Simulation summary

crystal, symmetry, case, method, remark, theoretical energy gap [eV], experiment
B20 RuGe, P213, -1% uniaxial strain along [111], LDA, doubtful: the gap is so narrow that the bands may be crossed or inverted, 0.11, "unstrained RuGe (B20 cubic, P213): band gap 0.15 eV (ceramic, electrical resistivity)"